Calculated properties

With SevenNet-0 (machine-learned potential), we obtain for the (11-20) surface of TiCoNi2Al2 (P3m1) (8.2 Å film) a γ_surf of 1.4 J m⁻².
With DFT-LDA, we obtain for the neutral Si_Ge defect (site 1 of 3) in Ge6Si5Ta (P-4m2, tetragonal) (24-atom cell) a DOS within ~0.4 eV of EF of 0.335 states/eV per atom.
With mBJ, we obtain for the neutral Li_i defect in N4Zr3 (I-43d, cubic) (28-atom cell) a calculated maximum bandgap in the neighbourhood of the Fermi energy of 1.964 eV and a calculated E_gap (HOMO-LUMO) of 0.000 eV. Measurements on undoped N4Zr3 (phase not stated) find a band gap of 2.2 eV (approximate value).
With r2SCAN+D3(BJ), we obtain for a two-dimensional crystal of ordered SnS0.5Se1.5 (Pc, monoclinic) (1 layer) a calculated energy band gap of 1.3 eV.
With r²SCAN, we obtain for FNSrZn (P4/nmm, tetragonal) a calculated energy band gap of 1.9 eV.
Calculations on FeOCl-type BrNZr with DFT-LDA yield an atomic volume of 20 A^3/atom. Experiment gives it a volume of 21.37 Å³/atom (diffraction).
Calculations on the neutral V_Al defect in AlAs (I-4m2, tetragonal) (under -1% of biaxial strain in the (001) plane, 32-atom cell) with GGA-PBEsol yield an average nearest-neighbor outward relaxation at the defect site of -0.253 angstrom and a maximum host-atom displacement Δr_max of 0.287 angstrom.
Calculations on the Cd_Cu defect (site 2 of 2) in Cu2O12S3 (R-3, rhombohedral) (1 in 4) with GGA-PBE yield a calculated maximum bandgap in the neighbourhood of the Fermi energy of 4.310 eV and a calculated E_gap (HOMO-LUMO) of 0.000 eV.
Calculations on the Cd_Al defect in AlLuO3 (R3c, rhombohedral) (12.5% Cd) with r²SCAN yield a cell length a of 5.291 angstrom, a unit cell dimension c of 13.13 angstrom, an average distance from the dopant site to its 6 nearest neighbors of 2.168 angstrom and a volume change per atom of 6.303 %.
Calculations on the (001) surface of beta-tin Si (I41/amd) (4.6 Å film) with SCC-DFTB (tight binding) (remark: doubtful) yield a γ_surf of 0.8 J m⁻². Experimentally, Si (Fd-3m) has a surface energy of 1.24 J/m² (single crystal, solid-vapour).
With GGA-PBE, we obtain for γ-BrCu(110) surface (F-43m, cubic) (6.1 Å film) an ionization potential of 5.2 eV.
With r²SCAN, we obtain for the Au_Cd defect in cubic perovskite Br3CdCs (25% Au) a net magnetic moment of the simulation cell (spin only) of 1 μB and a highest spin magnetic moment among all atomic sites of 0.357 μB.
With DFT-LDA, we obtain for w-AlN(10-10) surface (8.1 Å film) an electron affinity χ of 3.3 eV. As measured, AlN (wurtzite, P63mc) has an electron affinity of 1.9 eV (298 K).
With GGA-PBE, we obtain for MoNiSi(110) surface (F-43m, cubic) (5.9 Å film) an electron work function of 4.7 eV.
Calculations on the (11-20) surface of RuIr (P-6m2) (8.2 Å film) with PET-OMAD-S (machine-learned potential) yield a γ_surf of 3.5 J m⁻².
With DFT-LDA, we obtain for the Cl_C defect in CInV2 (P63/mmc, hexagonal) (under +1.5% of biaxial strain in the (0001) plane (on the ordered crystal's own axes), 25% Cl) a DOS within ~0.4 eV of EF of 0.879 states/eV per atom, a net magnetic moment of the simulation cell (spin only) of 0.003 μB and a highest spin magnetic moment among all atomic sites of 0.001 μB.